First-principles data

| crystal | space group | observed | method | cell volume per atom [Å3/atom] |
|---|---|---|---|---|
| BaTeO3 | R3m | BaTeO3 (P21/m): volume 18.76 Å³/atom (diffraction) | DFT (r2SCAN) | 17.3 |
| trigonal NaPd₂AlO₆ | #162 | - | r2SCAN+rVV10 | 12.9 |